PBEsol gives Ba2SrSO6 (Fm-3m) an elastic Debye temperature of 455.1 K. PBEsol predicts that stannite Ag2ZnSiS4 has an elastic Debye temperature of 276.4 K. PBEsol gives Rb2HI (P4/mmm) an elastic Debye temperature of 136.3 K. PBEsol gives Ir2CuAgAl4 (C222) an elastic Debye temperature of 431.3 K. MACE-MPA-0 (machine-learned potential) predicts that ScTiFe2Re2 (Imm2) has an elastic Debye temperature of 353.3 K. PBEsol predicts that PbCdSTe (R3m) has an elastic Debye temperature of 128.4 K. PBEsol gives Cs2AuF (R-3m) an elastic Debye temperature of 106.2 K. PBEsol predicts that hcp In (P63/mmc) has an elastic Debye temperature of 74.30 K. Measurements on In (I4/mmm) find a Debye temperature of 108 K (compiled low-temperature limit). PBEsol predicts that TiNbMoZn (P4mm) has an elastic Debye temperature of 350.5 K. PBEsol predicts that Ta3W5 (Cmmm) has an elastic Debye temperature of 322.8 K. PBEsol gives RbY2TlSe4 (P-6m2) an elastic Debye temperature of 221.7 K. PBEsol predicts that chalcopyrite CuBTe2 has an elastic Debye temperature of 315.1 K. PBEsol gives TiRuCu (I4mm) an elastic Debye temperature of 395.8 K. PBEsol gives IrRh2Al4 (Cmmm) an elastic Debye temperature of 440.1 K. PBEsol predicts that Cd4ZnS3Se2 (R3m) has an elastic Debye temperature of 217.8 K. PBEsol gives Rb3NaI8 (Cm) an elastic Debye temperature of 73.39 K. MACE-MPA-0 (machine-learned potential) gives BaSrMgMoO6 (F-43m) an elastic Debye temperature of 502.7 K. PBEsol predicts that MoPt2Au (P4/mmm) has an elastic Debye temperature of 291.6 K. PBEsol predicts that BaB2ZrS3O3 (P1) has an elastic Debye temperature of 346.0 K. PBEsol predicts that LiTaO2 (P63/mmc) has an elastic Debye temperature of 538.6 K. PBEsol predicts that Zr2Co2NiIr (C2/m) has an elastic Debye temperature of 422.8 K. SevenNet-0 (machine-learned potential) gives RbLi2Bi (Pmmn) an elastic Debye temperature of 161.7 K. r2SCAN predicts that GaInS2 (R3m) has an elastic Debye temperature of 199.6 K. PBEsol predicts that WPdPt (Cmcm) has an elastic Debye temperature of 353.8 K.